Calculated properties

Calculations on Ag1 Au1 Cu2 Sn2 (I4mm, #107) (applied [110]–[001] shear of +3.6%) with MS0 yield an average DOS within approximately ±0.2 eV of the Fermi level of 0.302 states/eV per atom.

Calculations on Cu1 Rh2 Si1 (Immm, #71) with GGA-PBEsol yield an average volume per atom of 12.3 Å³/atom.

With r²SCAN, we obtain for In3 Sc2 Ti1 (P4/mmm, #123) a spin polarization near the Fermi level of 26.54 %.

Calculations on Pb1 Rh2 Sn3 (Fmm2, #42) with PET-MAD-S 1.6 (machine-learned potential) yield an average volume per atom of 20.4 Å³/atom.

With r2SCAN+D3(BJ), we obtain for Ga1 In1 S3 (Cmc2₁, #36) (-2% uniaxial deformation along [100]) a total energy per atom referenced to zero strain of 2.994 meV atom⁻¹ and a stress along the uniaxial loading direction (positive for tension) of -2.182 GPa.

Calculations on Ni3 Ta4 (P6/mmm, #191) with PET-OMat-S (machine-learned potential) yield a second-order elastic constant C44 of 75.03 GPa, a Poisson's ratio (Hill) of 0.300, a longitudinal acoustic velocity (polycrystalline average) of 4.713 km/s, a shear sound speed (polycrystalline) of 2.520 km/s and a Debye temperature (elastic) of 341.5 K.

Calculations on GeSi5C6 (P-4m2) (on the lattice of SnSi5C6) with r²SCAN yield a calculated energy gap of 1.70 eV.

With HSE, we obtain for Ga1 Pt1 V1 (P6₃/mmc, #194) (remark: not the ground state; doubtful) a second-order elastic constant C33 of 251.0 GPa, a second-order elastic constant C44 of 19.79 GPa, a Poisson's ratio (Hill) of 0.383, a longitudinal acoustic velocity (polycrystalline average) of 4.653 km/s, a shear sound speed (polycrystalline) of 2.024 km/s and a Debye temperature (elastic) of 280.0 K.

With HSE, we obtain for Mn2 Ru1 Sc2 Sn1 (C2/m, #12) a magnetization M of 1.28 Bohr magnetons per atom.

Calculations on Pb1 S4 Sn1 (P3m1, #156) (1/1 SL) with rev-vdW-DF2 yield a mean κ_lat (T = 300 K) of 4.514 W/mK, a lattice thermal conductivity perpendicular to the c axis at 300 K of 6.411 W/mK, a κ_L along the c axis at 300 K of 0.720 W/mK and a lattice thermal conductivity (κ_xx + κ_yy + κ_zz)/3 at 300 K with one isotope per element of 4.556 W/mK.

With CHGNet 0.3.0 (machine-learned potential), we obtain for NiCu2 (P-3m1) (+2.25% uniaxial strain along [11-20]) a total energy per atom referenced to zero strain of 2.034 meV atom⁻¹ and a stress along the uniaxial loading direction (positive for tension) of 2.257 GPa.

With GGA-PBEsol, we obtain for In3Ga3AlSb7 (R3m) (remark: without LO-TO splitting) a highest-frequency Γ mode without LO–TO splitting of 311 cm^-1.

With r2SCAN-L, we obtain for As1 Au1 C2 Mo4 (P6̄m2, #187) (at the lattice parameters of Ta₄AuC₂As) an average DOS within approximately ±0.2 eV of the Fermi level of 0.685 states/eV per atom.

With GGA-PBEsol, we obtain for Fe1 Rh1 Zr2 (Cmmm, #65) (remark: doubtful: it relaxed to a cell whose proportions differ from the given one's by over 8%) an average DOS within approximately ±0.4 eV of the Fermi level of 0.730 states/eV per atom, a spin polarization near the Fermi level of 25.13 %, a maximum zone-centre vibrational frequency of the computational cell of 251.7 cm^-1 and a largest single-site spin moment (m_max) of 1.037 Bohr magnetons.

With GGA-PBEsol, we obtain for Sr2AgZn (Amm2) an average volume per atom of 30.2 Å³/atom.

Calculations on Al4 As2 N1 P1 (P3m1, #156) with r²SCAN (remark: without LO-TO splitting) yield a highest-frequency Γ mode without LO–TO splitting of 713 cm^-1.

Calculations on Co1 Ge1 Sn1 (F4̄3m, #216) with SevenNet-0 (machine-learned potential) yield a maximum zone-centre vibrational frequency of the computational cell of 159.0 cm^-1 and an energy relative to the composition-weighted average of CoSn₂ and CoGe₂ in their Fm3̄m forms of 42.79 meV atom⁻¹.

When MgGeO3 (C2/c) is measured, the volume is 10.88 Å³/atom (293 K, diffraction). With rigid-ion Morse (force field), we obtain for MgGeO₃ (magnesium metagermanate) (R32, #155) an average volume per atom of 9.8 Å³/atom.

Calculations on Br2 S2 Zr1 (C2/m, #12) with rVV10 yield a m_h* (harmonic average over directions) of 2.140 m0, a modulus of rigidity (Hill average) of 11.82 GPa, a Young's modulus (Voigt–Reuss–Hill average) of 30.38 GPa and a Poisson's ratio (Hill) of 0.285.

Calculations on Mg2In2O5 (R3m) (+1.5% uniaxial strain along [0001]) with GGA-PBEsol yield an average volume per atom of 13.1 Å³/atom.

Calculations on LiAlF₄ (lithium tetrafluoroaluminate) (Cmmm, #65) with r²SCAN (remark: doubtful: two programs disagree under PBEsol) yield a mean κ_lat (T = 300 K) of 11.46 W/mK and a lattice thermal conductivity (κ_xx + κ_yy + κ_zz)/3 at 300 K with one isotope per element of 11.50 W/mK.

With optB86b-vdW, we obtain for Ag1 Au1 In1 Pd1 (I4̄m2, #119) (under biaxial strain of -3.6% in the (100) plane, other dimensions fixed) an average DOS within approximately ±0.2 eV of the Fermi level of 0.352 states/eV per atom and a Fermi velocity averaged over the Fermi surface of 10.06 10⁵ m/s.

Calculations on Hf1 Nb1 O8 Sr1 V1 (Cm, #8) with CHGNet 0.3.0+D3(BJ) (machine-learned potential) yield an average volume per atom of 16.0 Å³/atom.

With rVV10, we obtain for BiGaTe3 (Cmc21) (remark: without LO-TO splitting) a highest-frequency Γ mode without LO–TO splitting of 206 cm^-1.